## cubic Cs2NaFeF6 (Fm-3m)
MACE-MPA-0 (machine-learned potential) results
remark: without LO-TO splitting
highest-frequency Γ mode without LO–TO splitting: 432 cm⁻¹

## RbBiF₄ (No. 166), lattice parameters set to KBiF₄ values
r2SCAN results
remark: without LO-TO splitting
highest-frequency Γ mode without LO–TO splitting: 458 cm⁻¹

## WMoAgAl5 (P4/mmm)
PET-MAD-S 1.6 (machine-learned potential) results
remark: without LO-TO splitting
highest-frequency Γ mode without LO–TO splitting: 362 cm⁻¹

## ordered Si₀.₆₂₅Ge₀.₃₇₅ (No. 215), ε_[110] = -1.5%, uniaxial
GFN1-xTB (tight binding) results
remark: without LO-TO splitting
highest-frequency Γ mode without LO–TO splitting: 421 cm⁻¹

## BaSrNbZrO6 (Pmmm)
SevenNet-0 (machine-learned potential) results
remark: without LO-TO splitting
highest-frequency Γ mode without LO–TO splitting: 645 cm⁻¹

## SnPtS₄ (No. 10)
MACE-MPA-0+D3(BJ) (machine-learned potential) results
remark: without LO-TO splitting
highest-frequency Γ mode without LO–TO splitting: 330 cm⁻¹

## Ge2SSe3 (C2)
PBE results
remark: without LO-TO splitting
highest-frequency Γ mode without LO–TO splitting: 347 cm⁻¹

## alpha-WSi₂, (100) plane strained biaxially by -0.75%
PBE results
remark: without LO-TO splitting
highest-frequency Γ mode without LO–TO splitting: 448 cm⁻¹
measured: WSi2 (I4/mmm): highest zone-centre phonon 450 cm⁻¹ (film, Raman scattering)

## SnCdSe₂ (No. 123)
r2SCAN results
remark: without LO-TO splitting
highest-frequency Γ mode without LO–TO splitting: 123 cm⁻¹

## Ta₂Nb₃C₂N₃ (No. 38)
MACE-MPA-0 (machine-learned potential) results
remark: without LO-TO splitting
highest-frequency Γ mode without LO–TO splitting: 556 cm⁻¹

## TiSiC₂ (No. 160)
PET-OMat-S (machine-learned potential) results
remark: without LO-TO splitting
highest-frequency Γ mode without LO–TO splitting: 734 cm⁻¹

## Li4SiCS6 (C2)
PET-OMat-S+D3(BJ) (machine-learned potential) results
remark: without LO-TO splitting
highest-frequency Γ mode without LO–TO splitting: 973 cm⁻¹

## GaAl₅N₃P₃ (No. 156)
PBEsol results
remark: without LO-TO splitting
highest-frequency Γ mode without LO–TO splitting: 716 cm⁻¹

## HfZrN2 (P-3m1)
MACE-MPA-0 (machine-learned potential) results
remark: without LO-TO splitting
highest-frequency Γ mode without LO–TO splitting: 417 cm⁻¹

## CoRuCu (I4mm)
MACE-MPA-0 (machine-learned potential) results
remark: without LO-TO splitting
highest-frequency Γ mode without LO–TO splitting: 204 cm⁻¹

## Ba₃TaHf₂O₉ (No. 123)
MACE-MPA-0 (machine-learned potential) results
remark: without LO-TO splitting
highest-frequency Γ mode without LO–TO splitting: 660 cm⁻¹

## MgCl₂ (No. 136), (001) plane strained biaxially by -2%
PBE results
remark: without LO-TO splitting
highest-frequency Γ mode without LO–TO splitting: 298 cm⁻¹

## HfO₂ (No. 137)
PET-OMat-S (machine-learned potential) results
remark: without LO-TO splitting
highest-frequency Γ mode without LO–TO splitting: 659 cm⁻¹
measured: HfO2 (P21/c): highest zone-centre phonon 773 cm⁻¹ (Raman scattering)

## ZrRu3C (Pm-3m), at 4 GPa
PBEsol results
remark: without LO-TO splitting
highest-frequency Γ mode without LO–TO splitting: 564 cm⁻¹

## ordered Hf₀.₂₅Zr₀.₇₅S₂ (No. 25)
PBE results
remark: without LO-TO splitting
highest-frequency Γ mode without LO–TO splitting: 364 cm⁻¹

## orthorhombic PtSi (No. 62)
PET-OMAD-S (machine-learned potential) results
remark: without LO-TO splitting
highest-frequency Γ mode without LO–TO splitting: 415 cm⁻¹

## ordered AlAs₀.₅P₀.₅ (No. 115), ε_[001] = +3%, uniaxial
PBE+D3(BJ) results
remark: without LO-TO splitting
highest-frequency Γ mode without LO–TO splitting: 413 cm⁻¹

## vacancy-ordered double perovskite Rb₂TeCl₆ (No. 225), (001) plane strained biaxially by -1.2%
PBE results
remark: without LO-TO splitting
highest-frequency Γ mode without LO–TO splitting: 277 cm⁻¹
measured: unstrained Rb2TeCl6 (Fm-3m): highest zone-centre phonon 300 cm⁻¹ (powder, Raman)

## ordered CaZr₀.₅Ti₀.₅O₃ (No. 25)
PBE results
remark: without LO-TO splitting
highest-frequency Γ mode without LO–TO splitting: 745 cm⁻¹

## Li2Pd3SN8 (R-3m)
MACE-MPA-0 (machine-learned potential) results
remark: without LO-TO splitting
highest-frequency Γ mode without LO–TO splitting: 521 cm⁻¹

## TaWMoSi₆ (No. 8)
SevenNet-0 (machine-learned potential) results
remark: without LO-TO splitting
highest-frequency Γ mode without LO–TO splitting: 344 cm⁻¹

## GaAs
r2SCAN results
remark: without LO-TO splitting
highest-frequency Γ mode without LO–TO splitting: 265 cm⁻¹
measured: highest zone-centre phonon 269 cm⁻¹ (far-infrared ellipsometry)

## hexagonal TiB₂, pressurized to 4 GPa
PBEsol results
remark: without LO-TO splitting
highest-frequency Γ mode without LO–TO splitting: 919 cm⁻¹

## VRuSi (No. 216)
PET-OMat-S (machine-learned potential) results
remark: without LO-TO splitting
highest-frequency Γ mode without LO–TO splitting: 274 cm⁻¹

## AlAgCu2 (P-3m1)
PBEsol results
remark: without LO-TO splitting
highest-frequency Γ mode without LO–TO splitting: 321 cm⁻¹

## HgMgSe2 (P3m1)
PBE+D3 results
remark: without LO-TO splitting
highest-frequency Γ mode without LO–TO splitting: 281 cm⁻¹

## Hg₂Cd₄Se₅Te (No. 156)
Stillinger-Weber (force field) results
remark: without LO-TO splitting
highest-frequency Γ mode without LO–TO splitting: 254 cm⁻¹